compound & symmetry & functional & result & experiment \\
\hline
TcPt$_{3}$ & Pm$\bar{3}$m & r2SCAN & modulus of rigidity (G) 89 GPa; elastic modulus 239 GPa & - \\
YBiAl$_{3}$Se$_{5}$ & P$\bar{3}$1m & r2SCAN+rVV10 & average volume per atom 27.8 A^3/atom & - \\
LiCo$_{2}$F$_{6}$ & P312 & r2SCAN+U & ρ 4.22 g/cm3; decomposition energy (negative if stable) 22 meV per atom & - \\
GaWCl$_{6}$ & P2$_{1}$/m & r2SCAN+U+rVV10 & total magnetic moment per atom 0.00 μ_B/atom & - \\
CePt$_{5}$Al$_{2}$ & I4/mmm & PBEsol & f-electron excitation energy to the unoccupied bands in the Hubbard-I approximation 1.2 eV & - \\
divanadium pentoxide (V$_{2}$O$_{5}$) & Cmcm & r2SCAN & electronic part of the relative permittivity at the r²SCAN level 5.54 & V2O5 (Pmmn): electronic permittivity 4 \\
delafossite LuAgO$_{2}$ & R$\bar{3}$m & r2SCAN+rVV10 & ΔH$_{f}$ -2.50 eV/atom & - \\
cubic perovskite BaNbO3 & Pm-3m & PBE & average volume per atom 14.0 A^3/atom & volume 13.18 Å³/atom (diffraction) \\
Sr3Sb2Te2S4 & R-3m & r2SCAN+rVV10 & ΔH$_{f}$ -1.42 eV/atom & - \\
Ra$_{3}$AsI$_{3}$ & Pmmm & HSE06 & calculated direct band gap 1.82 eV & - \\
ZrAlB & Cmcm & r2SCAN & average volume per atom 14.5 A^3/atom & - \\
Y$_{3}$NiAl$_{3}$Ge$_{2}$ & P$\bar{6}$2m & PBE & average volume per atom 19.5 A^3/atom & volume 19.31 Å³/atom (diffraction) \\
MnSnO4 & P2/c & r2SCAN+rVV10 & maximum local magnetic moment 2.45 μ_B; volume magnetization μ$_{0M}$ 0.00 T; min(E$_{non}$-FM) − E$_{FM}$ -3.7 meV per magnetic atom & - \\
BaSO3 & P21/m & HSE06 & calculated band gap 5.88 eV & - \\
Re$_{2}$CoIr$_{7}$ & P4/nmm & r2SCAN & ΔH$_{f}$ -0.09 eV/atom & - \\
CsK$_{2}$Lu$_{3}$O$_{6}$ & Cmcm & HSE06 & average volume per atom 16.2 A^3/atom & - \\